{"formula": "hexagonal tungsten(VI) oxide", "sg": "P6/mmm, #191", "xc": "HSE06", "atomic volume [Å³/atom]": 14.9, "lab value": "volume = 14.99 Å³/atom (diffraction)"}
{"formula": "BiNi8CuSn2", "sg": "P3m1", "xc": "r2SCAN", "E_f [eV per atom]": 0.06}
{"formula": "Co5Cu3", "sg": "R-3m, #166", "xc": "SevenNet-0 (machine-learned potential)", "K_0 [GPa]": 157}
{"formula": "zirconium dodecaboride (ZrB12)", "sg": "Fm-3m, #225", "xc": "MACE-MPA-0 (machine-learned potential)", "atomic volume [Å³/atom]": 7.8, "lab value": "volume = 7.81 Å³/atom (140 K, diffraction)"}
{"formula": "Sn2In2Te5", "sg": "P-3m1", "case": "P-3m1 order with 0% unlike pairs", "xc": "r2SCAN+rVV10", "E_f [eV per atom]": -0.33}
{"formula": "GeSnSTe", "sg": "P4/mmm, #123", "case": "at 6 GPa", "xc": "SCAN", "atomic volume [Å³/atom]": 23.8}
{"formula": "CaCuAsF", "sg": "P4/nmm", "xc": "r2SCAN+D3(BJ)", "density of states within about 0.2 eV of the Fermi energy [states/eV per atom]": 0.371}
{"formula": "L10 NiFe", "sg": "P4/mmm", "xc": "r2SCAN", "density of states within about 0.2 eV of the Fermi energy [states/eV per atom]": 0.617, "⟨v_F⟩ [10⁵ m/s]": 5.109, "degree of spin polarisation around E_F [%]": -53.20, "largest local spin magnetic moment μ_spin [μB]": 2.953, "ΔE (vs. P42/mmc phase) [meV atom⁻¹]": -18.83, "lab value": "NiFe (alloy, Fm-3m): ordered moment = 2.6 μB (for Fe, neutron diffuse scattering)"}
{"formula": "SbGaO3", "sg": "P4mm, #99", "xc": "DD-RSH-CAM", "computed band gap E_g [eV]": 2.49}
{"formula": "nickel trialuminide (NiAl3)", "sg": "Pmmm, #47", "case": "-0.8% biaxial strain in the (001) plane", "xc": "LDA", "atomic volume [Å³/atom]": 13.4}
{"formula": "Au9CuNi2", "sg": "Cmmm", "xc": "HSE06", "computed band gap E_g [eV]": 0.00}
{"formula": "Ni3P2", "sg": "P-4m2, #115", "xc": "PBEsol", "lowest optical-branch frequency at the BZ center (negative for an imaginary mode) [1/cm]": 121.5}
{"formula": "Cu2Ni3Sn2", "sg": "C2/m, #12", "case": "at 6 GPa", "xc": "rev-vdW-DF2", "density of states within about 0.2 eV of the Fermi energy [states/eV per atom]": 0.560}
{"formula": "InGa2BP4", "sg": "R3m, #160", "xc": "PET-OMat-S (machine-learned potential)", "elastic stiffness coefficient c44 [GPa]": 40.59, "Poisson's ratio (Voigt–Reuss–Hill average)": 0.265, "Vickers hardness (empirical model) [GPa]": 6.604, "longitudinal sound velocity v_l (polycrystalline) [km s⁻¹]": 5.782, "polycrystalline shear wave velocity [km s⁻¹]": 3.271, "Debye temperature derived from elastic moduli [K]": 400.7}
{"formula": "Li4MnVAs3O12", "sg": "P1, #1", "xc": "HSE06", "computed band gap E_g [eV]": 2.51}
{"formula": "SrPdCu4", "sg": "P-6m2", "case": "-0.75% biaxial strain in the (0001) plane", "xc": "r2SCAN", "computed band gap E_g [eV]": 0.00}